Computed values

Calculations on Ga4AsP3 in P-43m (-1.2% uniaxial strain along [110]) with HSE06@PBE yield a calculated minimum direct band gap of 1.862 eV.
With DFT-PBEsol, we obtain for Ruddlesden–Popper Ba3Zr2O7 a calculated minimum direct band gap of 3.233 eV.
With GW (G₀W₀@PBE), we obtain for WTeO6 in R-3 a calculated minimum direct band gap of 3.396 eV.
Calculations on Cs2PbGeI6 in P4/mmm (at 6 GPa) with DFT-HSE06 yield a calculated minimum direct band gap of 0.460 eV.
With DFT-PBE, we obtain for ordered K0.8Na0.2Cl in I4/m (at 8 GPa) a calculated minimum direct band gap of 5.915 eV.
Calculations on SiO2 in Fd-3m with DFT-PBE yield a calculated minimum direct band gap of 5.374 eV. Experiment gives SiO2 (P42/mnm) an optical gap of 8.75 eV (single crystal, 290 K, optical absorption threshold).
Calculations on ZrGeSi4N8 in Pm (+1% uniaxial strain along [001]) with GFN1-xTB (tight binding) yield a calculated minimum direct band gap of 1.861 eV.
Calculations on GaBNP in P3m1 with GW (G₀W₀@PBEsol) yield a calculated minimum direct band gap of 1.507 eV.